Gd3Si2S8Br (C2/c): calculated and measured properties

### Density
| source | value | notes |
|---|---|---|
| r²SCAN | 4.55 g/cm³ | calculated |
| measured | 4.632 g/cm³ | single crystal, calculated from X-ray cell |

### Volume
| source | value | notes |
|---|---|---|
| PBE+U | 22.85 Å³/atom | calculated |
| r²SCAN | 22.51 Å³/atom | calculated |
| measured | 22.13 Å³/atom | diffraction |